First-principles data

[mBEEF] PrFeSi2 (space group Cmcm, No. 63): DOS near E_F (about ±0.4 eV) = 0.967 states/eV per atom, spin polarization P close to the Fermi level = 36.55 %, maximum atom-resolved spin moment = 2.061 μ_B
[vdW-DF2] C15 TaV2 (space group Fd-3m, No. 227): DOS near E_F (about ±0.4 eV) = 1.475 states/eV per atom, G_H = 42.94 GPa, Hill Young's modulus E_H = 119.4 GPa, elastic modulus C11 = 239.1 GPa, elastic modulus C12 = 153.3 GPa, elastic modulus C44 = 42.97 GPa; vs experiment: shear modulus 47.8 GPa (10 K, resonant ultrasound spectroscopy); TaV2 (alloy, Im-3m): Young's modulus 143.8 GPa (295 K, resonant ultrasound spectroscopy)
[LDA] Pt3PdCoNiSi6 (space group Pm, No. 6): DOS near E_F (about ±0.4 eV) = 0.173 states/eV per atom
[HSE06] Mg2YSi2 (space group I4/mmm, No. 139): DOS near E_F (about ±0.4 eV) = 0.354 states/eV per atom
[r2SCAN] Y6Ga2CN (space group P4/mmm), 2 + 2 superlattice: DOS near E_F (about ±0.4 eV) = 0.296 states/eV per atom
[LDA] NbIr3 (space group P63/mmc, No. 194): DOS near E_F (about ±0.4 eV) = 0.386 states/eV per atom
[PBEsol] TaMoVCrC2 (space group Pm, No. 6), 2 + 2 superlattice: DOS near E_F (about ±0.4 eV) = 0.643 states/eV per atom
[r2SCAN+D3(BJ)] Sc4AuCuAgCd (space group R3m), 1 + 1 superlattice: DOS near E_F (about ±0.4 eV) = 0.742 states/eV per atom